Calculated properties

Experiment gives unstrained ZrO2 (P42/nmc) a volume of 11.13 Å³/atom (diffraction). When ZrO2 (P42/nmc) (+2% uniaxial strain along [100]) is calculated with PET-OMAD-S (machine-learned potential), the cell volume per atom is 11.2 Å³/atom.
When rhombohedral InGaS$_3$ (#161) (-0.8% (0001) biaxial strain) is calculated with PET-OMAD-S (machine-learned potential), the cell volume per atom is 19.7 Å³/atom.
When monoclinic Sn$_2$Ge$_2$SeTe$_3$ (#8) (-0.8% [001] uniaxial strain) is calculated with DFT (PBE) (remark: doubtful), the electron effective mass is 0.26 mₑ.
When orthorhombic SbGaS$_2$Te (#44) (pressurized to 4 GPa) is calculated with r2SCAN meta-GGA, the unit-cell parameter a is 6.886 angstrom, the length of lattice vector b is 8.899 angstrom, the length of lattice vector c is 8.692 angstrom, the calculated density is 4.779 g/cm^3, the mean nearest-neighbor separation is 2.432 angstrom and the shortest center-to-vertex distance in the Sb coordination polyhedron is 2.500 angstrom.
We ran DFT (PBE) on monoclinic In$_5$AlP$_6$ (#6) (-1% (001) biaxial strain) and found that its unit-cell parameter a is 7.127 angstrom, its length of lattice vector b is 4.117 angstrom, its length of lattice vector c is 10.24 angstrom, its calculated density is 4.349 g/cm^3, its mean nearest-neighbor separation is 2.498 angstrom and its shortest center-to-vertex distance in the In coordination polyhedron is 2.535 angstrom.
When Pd (Fm-3m) is calculated with DFT (PBE), the N(E) within ~0.2 eV of E$_F$ is 2.265 states/eV per atom and the mean magnitude of the group velocity on the Fermi surface is 2.768 10⁵ m/s.
When SrAg2 (Fd-3m) is calculated with DFT (PBE), the ΔE$_f$ is -0.22 eV/atom.
We ran DFT (PBE) on a sheet of InGe2SbS5 and found that its mean nearest-neighbor separation is 2.665 angstrom, its vertical distance between the top and bottom atoms is 12.53 angstrom, its unit-cell parameter a is 3.873 angstrom and its average In-site bond length (6 nearest neighbors) is 2.710 angstrom.
We ran DFT (PBE) on rhombohedral YBiAl$_2$O$_6$ (#155) and found that its cell volume per atom is 10.7 Å³/atom.
We ran PET-OMat-S (machine-learned potential) on monoclinic B$_5$AlN$_4$P$_2$ (#8) (remark: without LO-TO splitting) and found that its highest phonon wavenumber at q = 0 (without LO–TO splitting) is 1350 cm^-1.
When rhombohedral ZrTi$_3$N$_4$ (#166) (+1.6% (0001) biaxial strain) is calculated with MACE-MPA-0 (machine-learned potential), the cell volume per atom is 10.4 Å³/atom.
When hexagonal CoSb$_6$Te$_2$ (#189) (pressurized to 3 GPa) is calculated with DFT-LDA, the unit-cell parameter a is 8.127 angstrom, the length of lattice vector c is 3.760 angstrom, the calculated density is 8.066 g/cm^3, the mean nearest-neighbor separation is 2.843 angstrom, the shortest center-to-vertex distance in the Te coordination polyhedron is 3.218 angstrom and the distance from Te to its farthest first-shell neighbor is 3.240 angstrom.